Simulation summary

| formula | symmetry | system | theory | remark | result | lab value |
|---|---|---|---|---|---|---|
| Sb2O2ClBr | - | sheet, +4.8% uniaxial strain in its plane, at right angles to a shortest lattice vector | LDA | - | conduction-band effective mass 0.27 m₀ | - |
| Sn2GeSiO6 | R3 | - | PBEsol | - | D_calc 5.099 g/cc; mean NN distance 1.874 angstrom; lattice parameter a 4.849 angstrom; c-axis lattice parameter 20.82 angstrom; ⟨dNN⟩ (Sn site, 6-fold coordination) 2.710 angstrom | - |
| GeSb₂SeTe₃ | - | isolated sheet, -1.2% biaxial strain in its plane | HSE06 | doubtful: the step to a band edge, which was taken from another method's bands, may not hold here | theoretical electronic band gap 0.73 eV | - |
| Sr6GaAs5 | P63/mcm | - | PET-OMAD-S (machine-learned potential) | - | ΔHf -1.04 eV atom⁻¹ | - |
| lead titanate | Amm2, #38 | on the lattice of PbZrO3 | CHGNet 0.3.0 (machine-learned potential) | without LO-TO splitting | maximum zone-center phonon frequency (no LO-TO splitting) 604 1/cm | unstrained PbTiO3 (tetragonal perovskite, P4mm): highest zone-centre phonon 626.8 cm⁻¹ (ceramic, 300 K, unpolarised Raman) |
| rock-salt AgCl | Fm-3m | - | PBE+D3 | - | theoretical electronic band gap 0.91 eV | band gap 3.25 eV (0 K, indirect) |
| HfSeO | - | isolated sheet, +2% biaxial strain in its plane | PBE | - | strain energy per atom 12.46 meV atom⁻¹; average in-plane stress σ2D (+ tensile, − compressive) 2.795 N/m | - |
| ordered Al₀.₂₅In₀.₇₅N | Cm, #8 | - | PET-OMAD-S+D3(BJ) (machine-learned potential) | - | mean atomic volume 13.9 A^3/atom | - |
| L12 Ni₃Fe | - | - | PBEsol | without LO-TO splitting | maximum zone-center phonon frequency (no LO-TO splitting) 287 1/cm | - |
| ordered W₀.₇₅Mo₀.₂₅O₃ | Cmmm, #65 | +2.25% shear strain between [001] and [100] | PET-OMat-S (machine-learned potential) | - | strain energy per atom 1.926 meV atom⁻¹; shearing stress (τ) 1.545 GPa | - |
| D022 niobium trialuminide | - | at 3 GPa | PBE | doubtful | c-axis resistivity scaling figure of merit (ρ0λ) 64.65 10⁻¹⁶ Ω m² | - |
| YSc2InN4 | R-3m | - | MACE-MPA-0 (machine-learned potential) | - | stiffness matrix element C44 94.20 GPa; ν_VRH 0.247; polycrystalline longitudinal elastic wave velocity vl 7.461 km/s; vt (polycrystal) 4.326 km/s; Debye temperature from elastic constants 612.0 K | - |